Simulation summary

## wurtzite BeSe in P63mc, +1.5% biaxial strain in the (11-20) plane
DD-r2SCANH results
calculated band gap: 4.6 eV
observed: unstrained BeSe (F-43m): band gap = 4.0 eV

## Mg2Cd3Te5 in I-4m2, +0.8% uniaxial strain along [100]
PET-OMat-S (machine-learned potential) results
E(ε) − E(0): 0.275 meV atom⁻¹
uniaxial tensile stress (negative in compression): 0.301 GPa

## BeTe in F-43m, -0.75% uniaxial strain along [110]
PBEsol+D3(BJ)+SOC results
E(ε) − E(0): 0.424 meV atom⁻¹
uniaxial tensile stress (negative in compression): -0.832 GPa

## monoclinic CaZrGeO5 in #15, +1.6% equibiaxial strain in (001), other strain components zero
DFT (PBEsol) results
lowest Γ-point phonon frequency excluding acoustic modes (imaginary reported as negative): -31.70 cm^-1
average ε_∞: 3.927
polarization-averaged long-wavelength refractive index: 1.982

## SiGe3C4 in P-43m
PET-OMAD-S (machine-learned potential) results
bulk modulus B_0: 187 GPa

## hexagonal Mo4GaC2As in #187
r2SCAN meta-GGA results
E_f: -0.1 eV atom⁻¹

## tetragonal zircon BiVO4 in #141, biaxially strained by +1.5% in the (001) plane
DFT (PBEsol) results
remark: without LO-TO splitting
highest optical phonon frequency at Γ: 849 cm^-1
observed: unstrained BiVO4 (I41/amd): highest zone-centre phonon = 858 cm⁻¹ (Raman)

## tetragonal CaNi4GeP2 in #123
r2SCAN meta-GGA results
phonon-limited in-plane resistivity ρ_ab at 300 K: 18.33 uOhm cm
phonon resistivity ρ_ph parallel to c at T = 300 K: 30.28 uOhm cm
total EPC strength λ: 0.352
conduction-electron mean free path at 300 K: 6.405 nm

## tetragonal Ti2TaVGe2 in #115
r2SCAN meta-GGA results
lowest Γ-point phonon frequency excluding acoustic modes (imaginary reported as negative): 114.0 cm^-1

## monoclinic Mo2WRu3Ni6 in #12
DFT (PBEsol) results
polycrystalline longitudinal sound velocity: 6.302 km s⁻¹
v_t (polycrystal): 3.381 km s⁻¹
Θ_D (elastic): 486.8 K

## NaH2N in P-421m, -1.5% biaxial strain in the (001) plane
HSE06+D3 results
remark: without LO-TO splitting
highest optical phonon frequency at Γ: 3443 cm^-1
observed: unstrained NaH2N (Fddd): highest zone-centre phonon = 3258 cm⁻¹ (powder, 295 K, Raman spectroscopy)

## monoclinic LaIn2BiTe4 in #10
DFT-LDA results
remark: doubtful: it includes the strain energy of another functional's geometry
E_f: -0.5 eV atom⁻¹

## tetragonal Sr2BaBN3 in #123
DFT (PBEsol) results
atomic volume: 19 Å^3/atom

## monoclinic Ge2BiSbS5 in #8
MGGAC results
average electron effective mass: 0.33 m_e

## monoclinic In4PN2Sb in #6
DFT-LDA results
remark: doubtful: it includes the strain energy of another functional's geometry
E_f: 0.0 eV atom⁻¹

## AgZn2AlTe4 in I-42m
DFT (PBEsol) results
remark: without LO-TO splitting
highest optical phonon frequency at Γ: 309 cm^-1